Computed values

| Crystal | Symmetry | System | observed | Functional | Remark | Result |
|---|---|---|---|---|---|---|
| PtZr2Se6 | R-3 | NSP calculation | - | r2SCAN | - | calculated minimum direct band gap 1.23 eV |
| TlBF4 | Pnma | - | - | r2SCAN | - | calculated minimum direct band gap 6.24 eV |
| K2FeO3 | Cmcm | - | - | r2SCAN+U | - | calculated minimum direct band gap 0.57 eV |
| K2Be(SO4)2 | P1 | - | - | HSE06 | - | calculated minimum direct band gap 6.71 eV; ρ_calc 2.33 g/cc; formation energy ΔE_cp relative to the most competing phases 49 meV atom⁻¹ |
| Ba2ScOsO6 | P4/mmm | - | - | r2SCAN | - | calculated minimum direct band gap 1.31 eV |
| NaTbS2 | R-3m | - | - | HSE06 | 4f levels left out | calculated minimum direct band gap 3.92 eV |
| K5AuP2 | P6_3/mmc | - | - | HSE06 | - | calculated minimum direct band gap 1.29 eV |
| Li3SBr | R3c | - | - | HSE06 | - | calculated minimum direct band gap 5.19 eV |
| ZnTe | P6_422 | - | ZnTe (F-43m): band gap 2.26 eV; ZnTe (zincblende, F-43m): density 5.6 g/cm³ (300 K) | HSEsol | - | calculated minimum direct band gap 1.34 eV; ρ_calc 6.36 g/cc; formation energy ΔE_cp relative to the most competing phases 148 meV atom⁻¹ |
| CaGa2P2 | R-3m | - | CaGa2P2 (hexagonal, P63/mmc): density 3.853 g/cm³ (single crystal, 200 K, X-ray density) | HSE06 | - | calculated minimum direct band gap 1.39 eV; ρ_calc 3.80 g/cc; formation energy ΔE_cp relative to the most competing phases -28 meV atom⁻¹ |
| Li3VO4 | P-43m | - | Li3VO4 (Pmn21): optical gap 3.87 eV (single crystal, UV-visible transmission edge) | HSE06 | - | calculated minimum direct band gap 6.37 eV |
| Rb2ReI6 | I4/m | - | - | r2SCAN+rVV10 | - | calculated minimum direct band gap 1.46 eV |